DFT results

We ran HSE06@PBE on zinc-blende CdSe(110) (space group F4̄3m, No. 216) (4.3 Å slab) and found that its electron affinity is 3.63 eV. Measurements on CdSe (P63mc) find an electron affinity of 4.95 eV (approximate value). When ordered Ga₀.₅Al₀.₅N(010) (space group Cm, No. 8) (7.9 Å slab) is calculated with PBE+D3, the ionization potential is 5.62 eV. When a Ta atom occupying a Ti lattice site (TaTi) in C₂NbTi (space group R3̄m, No. 166) (1/7 substitution) is calculated with GGA-PBE, the density of states within about 0.4 eV of the Fermi level is 0.325 states/eV per atom. When a neutral Al monovacancy (VAl) (site 3 of 3) in Al₅InN₆ (space group P2/m, No. 10) (24-atom host supercell, chemical potentials taken from the elemental phases) is calculated with PET-OMat-S (machine-learned potential), the formation energy is 7.35 eV. We ran GGA-PBEsol on a Cd atom occupying a Ga lattice site (CdGa) in ordered Al₁.₅Ga₀.₅O₃ (space group R3, No. 146) (1/4 substitution) and found that its lattice constant a is 4.869 Å, its lattice constant c is 13.20 Å, its mean distance from the doped site to its 6 nearest neighbours is 2.181 Å and its change in volume per atom is 2.180 %. We ran PET-OMat-S (machine-learned potential) on Cu₅Ni₂ (space group R3̄m, No. 166) and found that its lowest optical phonon at the zone centre (negative if imaginary) is 52.87 cm⁻¹. When FeSO4F (space group C2/c) is calculated with PBE0 (remark: not the ground state), the net magnetic moment is 0.71 μB per atom. When ilmenite LiNbO₃(0001) (4.6 Å slab) is calculated with LDA, the calculated smallest direct gap is 4.099 eV. When bulk LiNbO3 (R3c) is measured, the smallest direct gap is 4.12 eV (optical absorption). We ran LDA on NbSi₈TaW₂ (space group P1̄, No. 2) and found that its density of states within about 0.4 eV of the Fermi level is 0.244 states/eV per atom. We ran GGA-PBEsol on a Bi atom occupying a Sn lattice site (BiSn) in CoSn₂ (space group I4/mcm, No. 140) (1/16 substitution) and found that its density of states within about 0.4 eV of the Fermi level is 0.558 states/eV per atom. We ran GGA-PBEsol on HfN₃Ti₂(001) (space group Immm, No. 71) (4.6 Å slab) and found that its mean distance to the nearest neighbour is 2.102 Å, its distance between the film's outermost nuclei is 3.076 Å and its shortest distance between two atoms is 2.039 Å. We ran PET-MAD-S 1.6 (machine-learned potential) on Sn3Ge4C (space group P-43m) and found that its volume is 23.6 Å³ per atom. We ran GGA-PBE on Al4GaAs3Sb2 (space group R3m) and found that its energy of mixing from Ga5As3Sb2 and Al5As3Sb2 in the R3m structure is 11.23 meV/atom. We ran MACE-MPA-0 (machine-learned potential) on Y4SO5 (space group P21212) and found that its volume is 16.2 Å³ per atom. When the (11-20) surface of InAlPSb (space group R3m) (4.3 Å film) is calculated with revPBE, the calculated band gap is 1.68 eV. When fluorite-type Al₂Pt(111) (space group Fm3̄m, No. 225) (13.6 Å slab) is calculated with SevenNet-l3i5 (machine-learned potential), the surface energy is 1.01 J/m². When Rh2O3(II)-type In₂O₃(010) (5.6 Å slab) is calculated with GGA-PBE, the surface energy is 1.16 J/m². We ran BLYP on LiSc(100) (space group P4/nmm, No. 129) (9.6 Å slab) and found that its density of states within about 0.2 eV of the Fermi level is 1.326 states/eV per atom. When YAl5N6 (space group P2/m) is calculated with mBJ, the hole mass (harmonic mean over directions) is 0.625 m_e. When AgLaO₂(112̄0) (space group P6₃/mmc, No. 194) (9.6 Å slab) is calculated with PBE+D3(BJ), the calculated band gap is 2.39 eV. We ran PBE+D4 on Ag₃Li(100) (space group I4/mmm, No. 139) (7.9 Å slab) (remark: doubtful) and found that its density of states within about 0.2 eV of the Fermi level is 0.440 states/eV per atom. When a neutral Te-on-Se antisite defect (TeSe) (6-fold site) in Bi₂GeSe₂Te₂ (space group R3m, No. 160) (28-atom host supercell, chemical potentials taken from the elemental phases) is calculated with rev-vdW-DF2, the formation energy is 0.51 eV. We ran HSE06@PBE on zinc-blende BP(110) (11.3 Å slab) and found that its calculated band gap is 1.07 eV. In the lab, bulk BP (adamantine, F-43m) shows a band gap of 2.0 eV (300 K). When the (111) surface of α′-Ag3In (space group Pm-3m) (9.8 Å film) is calculated with PET-OMAD-S (machine-learned potential), the surface energy is 0.79 J/m².